{"compound": "AlTh2", "space_group": "I4/mcm", "observed": "density 9.63 g/cm³ (CuAl2 type (C16), calculated from measured cell, X-ray), a = 7.614, c = 5.857 Å (CuAl2 type)", "method": "r²SCAN", "D_calc [g/cm³]": 9.626, "nearest-neighbor distance averaged over all atoms [angstrom]": 3.106, "a-axis length [angstrom]": 7.723, "unit cell dimension c [angstrom]": 5.681, "average nearest-neighbor distance at the 10-coordinate Al site [angstrom]": 3.159}
{"compound": "α-quartz SiO2", "space_group": "P3221", "system": "+2% biaxial strain in the (0001) plane, other dimensions held", "method": "GGA-PBE", "E(ε) − E(0) [meV per atom]": 2.693, "average in-plane stress (tensile positive) [GPa]": 1.575}
{"compound": "Gd6O12W", "space_group": "R-3", "method": "PBE+U", "V/N [Å^3/atom]": 14.5}
{"compound": "Zr3Fe4Sb2", "space_group": "P-62m", "system": "at 3 GPa", "method": "PET-OMAD-S (machine-learned potential)", "V/N [Å^3/atom]": 16.1}
{"compound": "Li2O5Sn2", "space_group": "Ccc2", "method": "rigid-ion Morse (force field)", "compression modulus [GPa]": 49}
{"compound": "In", "space_group": "I4/mmm", "method": "r²SCAN", "remark": "doubtful: the k-mesh, or the interpolation on it, may be too coarse", "N(E) within ~0.4 eV of EF [states/eV per atom]": 0.491}
{"compound": "Ge2Si2TiZr", "space_group": "C2", "method": "r²SCAN", "remark": "doubtful: it includes the strain energy of another functional's geometry", "formation energy per atom [eV atom⁻¹]": -0.44}
{"compound": "CuO", "space_group": "P42/mmc", "method": "GGA-PBEsol", "N(E) within ~0.2 eV of EF [states/eV per atom]": 0.557, "average vF [10⁵ m/s]": 2.974}
{"compound": "AuCl4Ga", "space_group": "C2/m", "method": "PBE+D3(BJ)", "V/N [Å^3/atom]": 23.6}
{"compound": "Al3Co6TaTi2", "space_group": "Pmm2", "method": "EAM (force field)", "remark": "without LO-TO splitting", "highest optical phonon frequency at Γ [cm⁻¹]": 350}
{"compound": "K4Au6S5", "space_group": "P31m", "observed": "K4Au6S5 (P-62c): volume 26.39 Å³/atom (diffraction)", "method": "PW91", "V/N [Å^3/atom]": 29.6}
{"compound": "Ga2Ge3Te6", "space_group": "R3m", "system": "+3% biaxial strain in the (0001) plane, other dimensions held", "method": "LDA", "N(E) within ~0.4 eV of EF [states/eV per atom]": 0.347}